{"compound": "Si2Sb2TeSe5", "space_group": "P1, triclinic", "system": "at 3 GPa", "method": "M06-SX", "computed band gap [eV]": 1.0}
{"compound": "InAlB2N4", "space_group": "Pm, monoclinic", "method": "DFT (PBEsol)", "remark": "without LO-TO splitting", "highest zone-center phonon [cm-1]": 1070}
{"compound": "InAl3GaPAs4", "space_group": "Cm, monoclinic", "method": "r2SCAN meta-GGA", "hole mass (harmonic mean over directions) [m_e]": 0.252, "highest zone-centre vibration of the computed cell [cm⁻¹]": 416.8, "energy of mixing from InAl4PAs4 and InGa4PAs4 in the Cm structure [meV/atom]": -0.358}
{"compound": "HgCd4SSe4", "space_group": "R3m, rhombohedral", "method": "PET-OMAD-S (machine-learned potential)", "lowest optical phonon at the zone centre (negative if imaginary) [cm⁻¹]": 19.49}
{"compound": "TaPtAl", "space_group": "Imma, orthorhombic", "method": "r2SCAN+rVV10", "density of states within about 0.2 eV of the Fermi level [states/eV per atom]": 0.511}
{"compound": "YNbN2", "space_group": "P63/mmc", "method": "r2SCAN+SOC", "formation energy [eV/atom]": -1.7}
{"compound": "LiYTe2", "space_group": "P-3m1", "method": "r2SCAN meta-GGA", "hole mass (harmonic mean over directions) [m_e]": 0.346}
{"compound": "SrSe", "space_group": "R3m, rhombohedral", "method": "vdW-DF-cx", "volume [Å³/atom]": 30, "experimental value": "SrSe (Fm-3m): volume 30.23 Å³/atom (diffraction)"}
{"compound": "Ag2SiSe3", "space_group": "Imm2, orthorhombic", "method": "HSE06 hybrid DFT", "volume [Å³/atom]": 25}
{"compound": "Nb6MoPt", "space_group": "Pm-3", "method": "PET-OMat-S (machine-learned potential)", "longitudinal speed of sound in a polycrystal [km/s]": 5.216, "transverse speed of sound in a polycrystal [km/s]": 2.463, "elastic Debye temperature [K]": 316.1}
{"compound": "Ag5Au", "space_group": "Pmmm, orthorhombic", "method": "HSE06 hybrid DFT", "volume [Å³/atom]": 18}
{"compound": "CaIr2SiGe", "space_group": "I4mm, tetragonal", "method": "r2SCAN meta-GGA", "lowest optical phonon at the zone centre (negative if imaginary) [cm⁻¹]": 124.2}
{"compound": "NaSrAlH6", "space_group": "F-43m, cubic", "method": "DFT-LDA", "computed band gap [eV]": 2.2}
{"compound": "Sb3Se2", "space_group": "R-3m, rhombohedral", "system": "-1.2% biaxial strain in the (0001) plane", "method": "DFT-LDA", "lowest optical phonon at the zone centre (negative if imaginary) [cm⁻¹]": 47.13}
{"compound": "TiNbCoSi2", "space_group": "I-4m2", "method": "TM", "density of states within about 0.2 eV of the Fermi level [states/eV per atom]": 0.732, "spin polarisation near the Fermi level [%]": 7.47, "largest spin moment on one atom [μB]": 1.254}
{"compound": "Mg4La5Y3", "space_group": "I4/mmm, tetragonal", "method": "r2SCAN meta-GGA", "formation energy [eV/atom]": -0.1}